At the LDA (VWN) level, VMo2PtTe8 (space group P2/m) shows an electronic DOS in a window of about ±0.4 eV centered on the Fermi energy of 0.678 states/eV per atom, a spin polarization near the Fermi level of 17.55 % and a maximum local spin moment of 1.419 μ_B.

At the LDA level, trigonal Sn2Mo2S7Se (space group P3m1, no. 156) (at a pressure of 1 GPa) (remark: doubtful: the average over energy may be far from the value at the Fermi level itself, and can even change the other way) shows an electronic DOS in a window of about ±0.4 eV centered on the Fermi energy of 0.386 states/eV per atom.

At the AM05 level, tetragonal Ni4S (space group P-421c, no. 114) shows an electronic DOS in a window of about ±0.4 eV centered on the Fermi energy of 1.011 states/eV per atom.

At the GGA-PBEsol level, orthorhombic SnCo3Y3 (space group Cmcm, no. 63) shows an electronic DOS in a window of about ±0.4 eV centered on the Fermi energy of 0.962 states/eV per atom, a spin polarization near the Fermi level of -10.27 %, an arithmetic mean of the Voigt and Reuss shear moduli of 35.07 GPa, a Hill-averaged Young's modulus of 93.78 GPa, a νH of 0.337 and a longitudinal sound speed in the polycrystalline material of 4.526 km s⁻¹.

According to r²SCAN, tetragonal MoZr4Ge3 (space group I4/mcm, no. 140) has an electronic DOS in a window of about ±0.4 eV centered on the Fermi energy of 0.552 states/eV per atom, an arithmetic mean of the Voigt and Reuss shear moduli of 73.23 GPa, a Hill-averaged Young's modulus of 188.6 GPa, an elastic stiffness coefficient c11 of 278.3 GPa, an elastic stiffness coefficient c12 of 107.6 GPa and an elastic stiffness coefficient c13 of 73.11 GPa.

At the GGA-PBEsol level, Ti2Pd2SiGe (space group P21/m) (at 8 GPa) (remark: doubtful: the average over energy may be far from the value at the Fermi level itself, and can even change the other way) shows an electronic DOS in a window of about ±0.4 eV centered on the Fermi energy of 0.423 states/eV per atom.

At the r²SCAN level, monoclinic SnReTeS2Se (space group Cm, no. 8) (-1.5% (010) biaxial strain) shows an electronic DOS in a window of about ±0.4 eV centered on the Fermi energy of 0.373 states/eV per atom, an E_strain of 2.727 meV atom⁻¹ and an average in-plane stress (tensile positive) of -1.204 GPa.

According to r²SCAN, orthorhombic V4Ta2TiZrGe4 (space group Pmm2, no. 25) has an electronic DOS in a window of about ±0.4 eV centered on the Fermi energy of 0.463 states/eV per atom.

At the GGA-PBEsol level, trigonal VSc3C2P2 (space group P-3m1, no. 164) shows an electronic DOS in a window of about ±0.4 eV centered on the Fermi energy of 0.422 states/eV per atom.

According to HISS+SOC, monoclinic Mo8Nb2Ta (space group C2/m, no. 12) ((001)-plane biaxial strain: +2%, cell clamped out of plane) has an electronic DOS in a window of about ±0.4 eV centered on the Fermi energy of 0.386 states/eV per atom.

At the GAM level, tetragonal Al2CuIr4Mn (space group P4/mmm, no. 123) shows an electronic DOS in a window of about ±0.4 eV centered on the Fermi energy of 0.664 states/eV per atom and a maximum local spin moment of 3.655 μ_B.

According to r²SCAN, CrNi2S4 (space group P-1) (remark: not the ground state) has an electronic DOS in a window of about ±0.4 eV centered on the Fermi energy of 0.478 states/eV per atom and a maximum local spin moment of 2.372 μ_B.

According to HSE06+D3(BJ), ZrNb2ReS8 (space group P3m1) has an electronic DOS in a window of about ±0.4 eV centered on the Fermi energy of 0.403 states/eV per atom.

According to PBEsol+SOC, AlFe2B2 MAB phase (all spins aligned parallel) has an electronic DOS in a window of about ±0.4 eV centered on the Fermi energy of 0.495 states/eV per atom, a maximum local spin moment of 1.205 μ_B and a maximum on-site orbital magnetic moment (absolute value) of 0.006 μ_B. When AlFe2B2 (Cmmm) is measured, the ordered moment is 1.3 μB (for Fe, at 8 K, by neutron diffraction, on a powder).

At the LDA level, orthorhombic Ir2Y7Te2 (space group Imm2, no. 44) shows an electronic DOS in a window of about ±0.4 eV centered on the Fermi energy of 0.839 states/eV per atom.

According to HSE, orthorhombic Pd15Nb2HfSi3 (space group Cmmm, no. 65) (-1.6% strain applied along the [010] axis) has an electronic DOS in a window of about ±0.4 eV centered on the Fermi energy of 0.439 states/eV per atom.

At the HSE level, Sn3Si3C8 (space group R3m) (at 6 GPa) shows an electronic DOS in a window of about ±0.4 eV centered on the Fermi energy of 0.020 states/eV per atom.

According to GGA-PBEsol, trigonal CuAu2Sc3 (space group P-3m1, no. 164) has an electronic DOS in a window of about ±0.4 eV centered on the Fermi energy of 0.828 states/eV per atom, an arithmetic mean of the Voigt and Reuss shear moduli of 39.16 GPa, a Hill-averaged Young's modulus of 105.1 GPa, an elastic stiffness coefficient c11 of 172.6 GPa, an elastic stiffness coefficient c12 of 86.23 GPa and an elastic stiffness coefficient c13 of 76.39 GPa.

According to GGA-PBEsol, orthorhombic IrFeMg (space group Imma, no. 74) (AFM ↑↑↓↓) has an electronic DOS in a window of about ±0.4 eV centered on the Fermi energy of 0.913 states/eV per atom, a maximum local spin moment of 2.144 μ_B and a ΔE vs. the FM-start solution of 26.95 meV per Fe atom.

According to MS0, cubic TaBaO3 (space group Pm-3m, no. 221) has an electronic DOS in a window of about ±0.4 eV centered on the Fermi energy of 0.235 states/eV per atom.

At the r²SCAN level, trigonal GaCo3Fe2 (space group P-3m1, no. 164) shows an electronic DOS in a window of about ±0.4 eV centered on the Fermi energy of 0.273 states/eV per atom, a spin polarization near the Fermi level of 14.94 % and a maximum local spin moment of 2.977 μ_B.

According to BEEF-vdW, Rh2Co (space group C2/m) has an electronic DOS in a window of about ±0.4 eV centered on the Fermi energy of 1.441 states/eV per atom, a spin polarization near the Fermi level of -1.48 % and a maximum local spin moment of 1.927 μ_B.

At the revTPSS level, tetragonal Al9NiRu2Ti4 (space group P4mm, no. 99) shows an electronic DOS in a window of about ±0.4 eV centered on the Fermi energy of 0.689 states/eV per atom.

According to TASK, GaIn5N3Sb3 (space group Pmm2) has an electronic DOS in a window of about ±0.4 eV centered on the Fermi energy of 0.193 states/eV per atom.